Simulation summary

| crystal | symmetry | case | functional | result | measured |
|---|---|---|---|---|---|
| GaAs | R-3m, #166 | - | HSE06@PBE | computed smallest direct gap 1.211 eV | GaAs (sphalerite, F-43m): band gap 1.42 eV (298 K) |
| InF3 | R-3c, #167 | at 8 GPa | DFT (r2SCAN) | computed band gap 5.15 eV | InF3 (R-3c) at ambient pressure: band gap 8.2 eV |
| AlTiBi2O6 | Amm2, #38 | +1% uniaxial strain along [010] | DFT (PBEsol) | longest distance from O to its first shell of neighbours 2.259 Å; mean transverse strain -0.263 % | - |
| SiC | P63/mmc, #194 | +2% uniaxial strain along [11-20], other dimensions held | DFT-LDA | density of states within about 0.2 eV of the Fermi level 0.112 states/eV per atom; energy relative to the unstrained cell 5.861 meV/atom; uniaxial stress, positive in tension 11.13 GPa | - |
| Ni3Pt3Fe2 | Cmmm, #65 | +1.5% uniaxial strain along [010] | DFT (PBE) | lattice constant a 7.551 Å; lattice constant b 7.721 Å; lattice constant c 3.623 Å; density 13.72 g/cm³; mean distance to the nearest neighbour 2.593 Å; shortest distance from Pt to its first shell of neighbours 2.617 Å | - |
| AlFe6PN2 | I-42m, #121 | - | DFT (PBE) | net magnetic moment 0.48 μB/atom | - |
| Hf2ZrTiO8 | Pmm2 | +2% biaxial strain in the (001) plane | MACE-MPA-0 (machine-learned potential) | energy relative to the unstrained cell 4.703 meV/atom; mean in-plane stress, positive in tension 1.847 GPa | - |
| VTaSe5 | I4mm, #107 | - | DFT (PBE) | lattice constant a 6.662 Å; lattice constant c 11.91 Å; density 3.939 g/cm³; mean distance to the nearest neighbour 2.374 Å; shortest distance from Se to its first shell of neighbours 2.342 Å; longest distance from Se to its first shell of neighbours 2.482 Å | - |
| tetragonal Ru2Si3 | P-4c2 | - | hybrid DFT (HSE06) | computed smallest direct gap 0.884 eV | band gap 0.44 eV (tetragonal, high-temperature phase, above 1200 K, high-temperature resistivity) |
| FeCo | R-3m, #166 | - | DFT (PBEsol) | volume 10.9 Å³/atom | FeCo (Pm-3m): volume 11.66 Å³/atom (diffraction) |
| NbTiS4 | P-4m2, #115 | - | MACE-MPA-0 (machine-learned potential) | shear modulus (Hill average) 10.88 GPa; Young's modulus (Hill average) 31.56 GPa; elastic constant C11 128.2 GPa; elastic constant C12 116.5 GPa; elastic constant C13 78.06 GPa; elastic constant C33 147.1 GPa | - |
| ZrHfSi2O8 | I-4m2, #119 | +1% uniaxial strain along [001] | HSE06@PBE | computed band gap 6.80 eV | - |
| Nb3WSTe7 | Pm, #6 | - | DFT (r2SCAN) | density of states within about 0.4 eV of the Fermi level 0.532 states/eV per atom | - |
| MnRb2Te2 | Ibam, #72 | -2.25% biaxial strain in the (001) plane | DFT (PBEsol) | longest distance from Te to its first shell of neighbours 2.711 Å; strain normal to the (001) plane 1.245 % | - |
| WAl4 | Cm | +1% uniaxial strain along [001], other dimensions held | PET-OMAD-S (machine-learned potential) | energy relative to the unstrained cell 1.084 meV/atom; uniaxial stress, positive in tension 2.132 GPa | - |
| Al5PtCo2Ru2 | P4mm, #99 | -1.2% uniaxial strain along [001] | DFT (PBE) | volume 13.0 Å³/atom | - |